Calculated properties

delta-GaSe (P63mc), +0.5% uniaxial strain along [11-20] by r2SCAN+D3(BJ) → a-axis lattice constant 3.756 Å, lattice parameter c 32.04 Å, crystallographic density Dx 5.030 g cm⁻³, average nearest-neighbor distance 2.443 Å, shortest bond length from Se to its first coordination sphere 2.456 Å, d_max from Se to its first coordination shell 2.460 Å [expt.: unstrained GaSe (P63mc): a = 3.755, c = 31.99 Å (diffraction); unstrained GaSe (phase not stated): density = 5.03 g/cm³ (298 K)]
rhombohedral InGaPSb (R3m) by PBEsol → a-axis lattice constant 4.214 Å, lattice parameter c 21.12 Å, crystallographic density Dx 5.172 g cm⁻³, average nearest-neighbor distance 2.552 Å
monoclinic Ni3GeSi2 (Pm), ε_[001] = -2%, uniaxial by r²SCAN → a-axis lattice constant 5.644 Å, unit cell dimension b 3.238 Å, lattice parameter c 7.829 Å, crystallographic density Dx 7.088 g cm⁻³, average nearest-neighbor distance 2.329 Å, shortest bond length from Ni to its first coordination sphere 2.291 Å
monoclinic SrRuO3 (C2/m), biaxial ε∥ = -1%, (100) plane by PBE → a-axis lattice constant 9.762 Å, unit cell dimension b 5.555 Å, lattice parameter c 7.829 Å, crystallographic density Dx 5.998 g cm⁻³, average nearest-neighbor distance 2.141 Å, shortest bond length from Ru to its first coordination sphere 1.946 Å [expt.: unstrained SrRuO3 (orthorhombic perovskite, Pnma): density = 6518 kg/m³, or 6.518 g/cm³]
tetragonal Pb2ZrNbO6 (P4/mmm), ε_[110] = +3%, uniaxial by PBEsol → a-axis lattice constant 4.120 Å, lattice parameter c 8.148 Å, crystallographic density Dx 8.348 g cm⁻³, average nearest-neighbor distance 2.192 Å, shortest bond length from Nb to its first coordination sphere 1.978 Å, d_max from Nb to its first coordination shell 2.060 Å
monoclinic Na2Mn3O4 (C2/c) by PBE+U → a-axis lattice constant 15.28 Å, unit cell dimension b 5.821 Å, lattice parameter c 5.861 Å, interaxial angle β in the conventional cell 107.3 °
tetragonal ordered Hf0.25Zr0.75O2 (P-4m2), biaxial ε∥ = +3%, (001) plane by PBE → a-axis lattice constant 3.722 Å, lattice parameter c 10.43 Å, crystallographic density Dx 6.668 g cm⁻³, average nearest-neighbor distance 2.104 Å, shortest bond length from Hf to its first coordination sphere 2.098 Å, d_max from Hf to its first coordination shell 2.098 Å
CaFeP (P-6m2) by PBE → a-axis lattice constant 3.879 Å, lattice parameter c 4.237 Å